At the r²SCAN level, Ca2BaP2 (P-3m1, No. 164) (-1.5% uniaxial strain along [11-20]) shows a mean atomic volume of 31 Å^3/atom.

At the PET-MAD-S 1.6 (machine-learned potential) level, Zr2CTe (P63/mmc, No. 194) shows a mean atomic volume of 18 Å^3/atom.

Experiment gives Fe3Ge (P63/mmc) a volume of 12.21 Å³/atom (diffraction). According to r²SCAN, Fe3Ge (Pm-3m) has a mean atomic volume of 12 Å^3/atom.

At the LDA level, Al3PAs2 (P3m1, No. 156) shows a mean atomic volume of 22 Å^3/atom.